First-principles data

Formula, Symmetry, Theory, Average volume per atom [Å³ per atom], expt.
rutile GeO2, P42/mnm, PBE, 9.8, volume 9.23 Å³/atom (diffraction)